At the r2SCAN+rVV10 level, Ba4Bi2O (#107) shows a formation enthalpy of -1.73 eV/atom.
According to r²SCAN, Mn5Pd2 (#71) has a formation enthalpy of -0.31 eV/atom.
According to DD-RSH-CAM with spin-orbit coupling, chalcopyrite CdGeP2 (#122) has an offset of the lowest direct gap above the band gap calculated with DD-RSH-CAM of 0.00 eV.
According to the study of a defect (r2SCAN, against HSE06's band edges), interstitial H in MgZnTeSe (P3m1) has a defect formation energy (DFE) with E_F at the center of the band gap, under defect-favoring growth conditions of 1.71 eV.
At the RPBE level, the (0001) surface of WRuPd (R-3m) shows a RPBE-calculated hydrogen adsorption energy ΔE_H* of 0.12 eV, a *CO adsorption energy ΔE from RPBE of -0.78 eV and a relative adsorption energy E_ad(H) − E_ad(CO) at the RPBE level of 0.90 eV.
At the r²SCAN level, LiSiB (#186) shows an average volume per atom of 10.3 Å3/atom.
Experiment gives TaGe2 (P6222) a volume of 15.79 Å³/atom (diffraction). According to r²SCAN, TaGe2 (#70) has an average volume per atom of 16.2 Å3/atom.
According to r²SCAN, the (001) surface of Rh7Au5Be10 (Amm2) (remark: on the first side of (001), next to Au) has a r2SCAN H2(g) dissociative chemisorption barrier of 0.6 eV, an E_FS(H2 dissociation, adjacent fragments, r²SCAN) of 0.13 eV and an E_TS for H2 dissociation in r2SCAN of 0.60 eV.